chalcopyrite MgGeAs2 | DFT (LDA) | calculated E_g^dir: 0.619 eV
In2Ga2AsP2Sb [P2, #3] | HLE16 | calculated E_g^dir: 0.372 eV
BaSrBi2O2S3 [Cm, #8] | HSE12s | calculated E_g^dir: 2.211 eV | m_h* (harmonic average over directions): 0.646 m₀
HgAlSeBr [Cm] | hybrid DFT (HSE06) | calculated E_g^dir: 3.255 eV
InPS4 [I222, #23] | HSE06+D3 (remark: doubtful: it relaxed to a cell whose proportions differ from the given one's by over 8%) | calculated E_g^dir: 3.607 eV; vs measured: InPS4 (I-4): band gap = 3.44 eV
BiCuSeO [P4/nmm, #129], ε_biax = -0.75% in the (001) plane | hybrid DFT (HSE06) | calculated E_g^dir: 1.528 eV
YWN3 [Pm, #6], ε_biax = +2.4% in the (001) plane | DFT (PBEsol) | calculated E_g^dir: 0.926 eV
Cd4ZnSTe4 [R3m, #160], ε_biax = -1% in the (11-20) plane | DFT (LDA) | calculated E_g^dir: 0.252 eV
Al2PSb [Pmc21] | PBEsol+D3 | calculated E_g^dir: 0.821 eV
LaYCu2Se4 [P-3m1, #164] | r²SCANh | calculated E_g^dir: 2.992 eV
RbScO2 [P63/mmc, #194] | LDA (VWN) | calculated E_g^dir: 3.763 eV
zircon-type HfSiO4, ε_biax = -3% in the (001) plane | LAK | calculated E_g^dir: 6.850 eV
RbInS2 [I4/mcm, #140], same cell size and shape as KInS2 | hybrid DFT (HSE06) | calculated E_g^dir: 3.349 eV
Sc5GaN6 [P2/m] | WC | calculated E_g^dir: 0.244 eV
sphalerite-type CdSe, uniaxially strained by +3% along [110], zero transverse strain | DFT (PBEsol) | calculated E_g^dir: 0.375 eV; vs measured: unstrained CdSe (sphalerite, F-43m): band gap = 1.7 eV (300 K, direct)
HgCdZn2Se4 [Pmm2, #25] | DD-PBE0 | calculated E_g^dir: 1.101 eV
LaTe2 [C2/m, #12] | WC | calculated E_g^dir: 0.939 eV
Cu2GaAlO2Se2 [C2] | hybrid DFT (HSE06) (remark: doubtful) | calculated E_g^dir: 1.384 eV
Cs2NaInH6 [Fm-3m, #225], at a pressure of 1.5 GPa | TPSSh | calculated E_g^dir: 2.844 eV
RbK3Zn2Se4 [Cm, #8] | RS-DDH | calculated E_g^dir: 3.843 eV
Rb2TeO2F4 [I4/m, #87], -0.8% uniaxial strain parallel to [001] | HSE12 | calculated E_g^dir: 5.847 eV
Te2P2Se [R-3m, #166] | HSE06+D3 | calculated E_g^dir: 0.773 eV
Na4Be4AsP3 [I4mm, #107], at a pressure of 6 GPa | HSEsol | calculated E_g^dir: 2.195 eV
CaGeF6 [R-3m, #166] | vdW-DF2 | calculated E_g^dir: 4.615 eV